When Ge3 Ni2 Pd2 Si1 (space group Pm, no. 6) (+3.6% (001) biaxial strain) is calculated with PBE, the calculated Eg is 0.00 eV.

When In4S5Se (space group C2) (at 4 GPa) is calculated with HSE06@PBE, the calculated Eg is 1.20 eV.

We ran AM05 on shandite Ni3Pb2S2 (using the Rh3Pb2S2 cell parameters) and found that its calculated Eg is 0.00 eV.

We ran HSE06@PBE on In1 Sb1 Se2 Te1 (space group R3m, no. 160) (+2% (0001) biaxial strain) (remark: doubtful: the step to a band edge, which was taken from another method's bands, may not hold here) and found that its calculated Eg is 0.24 eV.

When α-quartz silica (-1% (0001) biaxial strain) is calculated with PBEsol+D3(BJ), the calculated Eg is 5.79 eV. Experimentally, unstrained SiO2 (quartz, P3121) has a band gap of 9.0 eV (approximate).

We ran PBEsol on Be1 Pd1 (space group Pm-3m, no. 221) (using the BeCo cell parameters) and found that its calculated Eg is 0.00 eV.

We ran PBE+D3(BJ) on spinel Lu2CdS4 and found that its calculated Eg is 1.24 eV. Experimentally, Lu2CdS4 (Fd-3m) has a band gap of 2.5 eV (powder, 300 K, optical).

We ran r2SCAN on Mg3ZnO4 (space group R-3m) (-1% biaxial strain in the (0001) plane) and found that its calculated Eg is 3.91 eV.